We ran DFT (r2SCAN) on ZrMo2O8 (Pmn21) (+2% uniaxial strain along [001]) and found that its volume is 18.3 Å^3/atom. In the lab, unstrained ZrMo2O8 (Pmn21) shows a volume of 17.87 Å³/atom (diffraction).